{"formula": "B2 PdCu", "sg": "Pm-3m, no. 221", "xc": "GGA-PBEsol", "ν (Hill average)": 0.371}
{"formula": "Ca2OsH6", "sg": "Fm-3m", "xc": "GGA-PBEsol", "ν (Hill average)": 0.218, "polycrystalline longitudinal sound velocity [km s⁻¹]": 4.925, "shear sound speed (polycrystalline) [km s⁻¹]": 2.958, "ΘD (elastic) [K]": 450.0}
{"formula": "PbSe", "sg": "Fm-3m", "case": "on the lattice of SnSe", "xc": "r²SCAN", "ν (Hill average)": 0.295, "polycrystalline longitudinal sound velocity [km s⁻¹]": 3.680, "shear sound speed (polycrystalline) [km s⁻¹]": 1.985, "ΘD (elastic) [K]": 219.3, "experimental value": "unstrained PbSe (Fm-3m): Poisson's ratio 0.28, transverse speed of sound 1750 m/s (300 K, ultrasonic pulse-echo), Debye temperature 138 K (200 K, calorimetric); unstrained PbSe (NaCl type, Fm-3m): longitudinal speed of sound 3220 m/s"}
{"formula": "K4SnTe4", "sg": "P-43m", "xc": "GGA-PBE", "ν (Hill average)": 0.316, "polycrystalline longitudinal sound velocity [km s⁻¹]": 2.453, "shear sound speed (polycrystalline) [km s⁻¹]": 1.273, "ΘD (elastic) [K]": 121.2}
{"formula": "diamond-cubic Ge", "sg": "Fd-3m", "xc": "rVV10", "ν (Hill average)": 0.210, "Vickers hardness (empirical model) [GPa]": 5.890, "polycrystalline longitudinal sound velocity [km s⁻¹]": 4.691, "shear sound speed (polycrystalline) [km s⁻¹]": 2.841, "ΘD (elastic) [K]": 319.9, "experimental value": "Poisson's ratio 0.278 (diamond cubic, 125 to 375 K), microindentation hardness 7.644 GPa, longitudinal speed of sound 5.41 km/s, transverse speed of sound 3.2 km/s (cubic), Debye temperature 370 K (diamond structure, approximate value)"}
{"formula": "La3Pb", "sg": "Pm-3m", "xc": "r²SCAN", "ν (Hill average)": 0.288, "polycrystalline longitudinal sound velocity [km s⁻¹]": 2.983, "shear sound speed (polycrystalline) [km s⁻¹]": 1.628, "ΘD (elastic) [K]": 169.0}
{"formula": "cubic rubidium telluride", "sg": "Fm-3m, no. 225", "xc": "DFT-LDA", "ν (Hill average)": 0.329, "polycrystalline longitudinal sound velocity [km s⁻¹]": 2.558, "shear sound speed (polycrystalline) [km s⁻¹]": 1.292, "ΘD (elastic) [K]": 119.3}
{"formula": "zinc blende boron phosphide", "xc": "GGA-PBEsol", "ν (Hill average)": 0.134, "Vickers hardness (empirical model) [GPa]": 24.70, "polycrystalline longitudinal sound velocity [km s⁻¹]": 11.36, "shear sound speed (polycrystalline) [km s⁻¹]": 7.380, "ΘD (elastic) [K]": 1066, "experimental value": "Poisson's ratio 0.15 (polycrystal, derived from nanoindentation modulus and X-ray bulk modulus), Vickers hardness 3500 kgf/mm² (microhardness), Debye temperature 980 K (sphalerite, approximate)"}
{"formula": "periclase (magnesia)", "xc": "PBE+U", "ν (Hill average)": 0.189, "polycrystalline longitudinal sound velocity [km s⁻¹]": 9.427, "shear sound speed (polycrystalline) [km s⁻¹]": 5.835, "ΘD (elastic) [K]": 900.8, "experimental value": "Poisson's ratio 0.18 (295 K, Voigt-Reuss-Hill average of measured elastic constants), longitudinal speed of sound 9.699 km/s (rock salt, 298 K, Hill average of single-crystal elastic constants, ultrasonic pulse), transverse speed of sound 5.9974 km/s, Debye temperature 940 K (periclase, approximate value)"}
{"formula": "zinc blende indium(III) phosphide", "xc": "AM05", "ν (Hill average)": 0.282, "Vickers hardness (empirical model) [GPa]": 4.939, "polycrystalline longitudinal sound velocity [km s⁻¹]": 4.772, "shear sound speed (polycrystalline) [km s⁻¹]": 2.631, "ΘD (elastic) [K]": 296.1, "experimental value": "Poisson's ratio 0.37 (zincblende, single crystal, 300 K, stress and strain within (111) plane, derived from measured elastic constants, ultrasound velocity), microindentation hardness 435 kgf/mm², longitudinal speed of sound 5.13 km/s, transverse speed of sound 3.103 km/s (zincblende, 300 K, one of two shear modes), Debye temperature 422 K (300 K, calorimetric)"}
{"formula": "zinc blende gallium antimonide", "sg": "F-43m, no. 216", "xc": "MS2", "ν (Hill average)": 0.249, "Vickers hardness (empirical model) [GPa]": 4.988, "polycrystalline longitudinal sound velocity [km s⁻¹]": 4.212, "shear sound speed (polycrystalline) [km s⁻¹]": 2.435, "ΘD (elastic) [K]": 263.3, "experimental value": "Poisson's ratio 0.31 (zincblende), microindentation hardness 4.48 GPa, longitudinal speed of sound 4.3 km/s, transverse speed of sound 2.52 km/s, Debye temperature 266 K (referred to 0 K)"}
{"formula": "rock salt scandium mononitride", "xc": "DFT-LDA", "ν (Hill average)": 0.190, "polycrystalline longitudinal sound velocity [km s⁻¹]": 10.00, "shear sound speed (polycrystalline) [km s⁻¹]": 6.185, "ΘD (elastic) [K]": 916.6, "experimental value": "Debye temperature 721 K"}
{"formula": "sylvite (potassium chloride)", "xc": "DFT-LDA", "ν (Hill average)": 0.294, "polycrystalline longitudinal sound velocity [km s⁻¹]": 4.284, "shear sound speed (polycrystalline) [km s⁻¹]": 2.316, "ΘD (elastic) [K]": 252.6, "experimental value": "Poisson's ratio 0.29 (rocksalt), longitudinal speed of sound 3.946 km/s (rock salt, 298 K, Hill average from single-crystal elastic constants, ultrasonic pulse), transverse speed of sound 2.182 km/s (rock salt, 298 K, Hill average from single-crystal elastic constants, ultrasonic pulse), Debye temperature 230 K (sylvite)"}
{"formula": "rock salt barium telluride", "xc": "GGA-PBEsol", "ν (Hill average)": 0.266, "polycrystalline longitudinal sound velocity [km s⁻¹]": 3.259, "shear sound speed (polycrystalline) [km s⁻¹]": 1.841, "ΘD (elastic) [K]": 175.7}
{"formula": "antifluorite Mg2Ge", "sg": "Fm-3m", "xc": "vdW-DF-cx", "ν (Hill average)": 0.174, "polycrystalline longitudinal sound velocity [km s⁻¹]": 6.037, "shear sound speed (polycrystalline) [km s⁻¹]": 3.793, "ΘD (elastic) [K]": 442.8, "experimental value": "Debye temperature 488 K"}
{"formula": "zinc blende gallium(III) arsenide", "xc": "GGA-PBEsol", "ν (Hill average)": 0.253, "Vickers hardness (empirical model) [GPa]": 6.295, "polycrystalline longitudinal sound velocity [km s⁻¹]": 4.920, "shear sound speed (polycrystalline) [km s⁻¹]": 2.828, "ΘD (elastic) [K]": 328.6, "experimental value": "Poisson's ratio 0.29 (sphalerite), Knoop hardness 750 kgf/mm² (cubic, 298 K), longitudinal speed of sound 5.2 km/s (293 K), transverse speed of sound 3.35 km/s (300 K), Debye temperature 346 K (zincblende, from elastic constants)"}
{"formula": "rock-salt InN", "sg": "Fm-3m", "case": "on the lattice of ScN", "xc": "DFT-LDA", "ν (Hill average)": 0.297, "polycrystalline longitudinal sound velocity [km s⁻¹]": 7.457, "shear sound speed (polycrystalline) [km s⁻¹]": 4.004, "ΘD (elastic) [K]": 600.4, "experimental value": "unstrained InN (P63mc): Debye temperature 660 K (298 K)"}
{"formula": "B2 IrAl", "sg": "Pm-3m, no. 221", "xc": "GGA-PBE", "ν (Hill average)": 0.329, "polycrystalline longitudinal sound velocity [km s⁻¹]": 5.134, "shear sound speed (polycrystalline) [km s⁻¹]": 2.592, "ΘD (elastic) [K]": 361.2}
{"formula": "cubic NaCsGeBr6", "sg": "F-43m, no. 216", "xc": "GGA-PBEsol", "remark": "doubtful", "ν (Hill average)": 0.330, "shear sound speed (polycrystalline) [km s⁻¹]": 1.197, "ΘD (elastic) [K]": 121.8}
{"formula": "cubic In4As3P", "sg": "P-43m, no. 215", "xc": "r²SCAN", "ν (Hill average)": 0.286, "Vickers hardness (empirical model) [GPa]": 4.555, "polycrystalline longitudinal sound velocity [km s⁻¹]": 4.340, "shear sound speed (polycrystalline) [km s⁻¹]": 2.376, "ΘD (elastic) [K]": 260.4}
{"formula": "zinc blende magnesium sulphide", "xc": "revPBE", "ν (Hill average)": 0.330, "polycrystalline longitudinal sound velocity [km s⁻¹]": 6.317, "shear sound speed (polycrystalline) [km s⁻¹]": 3.182, "ΘD (elastic) [K]": 370.3}
{"formula": "hexagonal potassium bismuthide", "sg": "P63/mmc, no. 194", "xc": "GGA-PBEsol", "remark": "doubtful", "ν (Hill average)": 0.283}
{"formula": "cubic LaIn3", "sg": "Pm-3m, no. 221", "xc": "GGA-PBEsol", "ν (Hill average)": 0.264, "polycrystalline longitudinal sound velocity [km s⁻¹]": 3.676, "shear sound speed (polycrystalline) [km s⁻¹]": 2.081, "ΘD (elastic) [K]": 233.0, "experimental value": "Debye temperature 168.5 K (calorimetric, from lattice specific heat above 20 K)"}
{"formula": "rock salt silver(I) bromide", "sg": "Fm-3m, no. 225", "case": "P21/m symmetry prior to optimization", "xc": "r²SCAN", "ν (Hill average)": 0.397, "polycrystalline longitudinal sound velocity [km s⁻¹]": 3.023, "shear sound speed (polycrystalline) [km s⁻¹]": 1.252, "ΘD (elastic) [K]": 145.8, "experimental value": "Poisson's ratio 0.401 (treated as isotropic solid), longitudinal speed of sound 3.06 km/s (low temperature, LA phonon velocity near zone centre), Debye temperature 137 K (NaCl type, from elastic constants)"}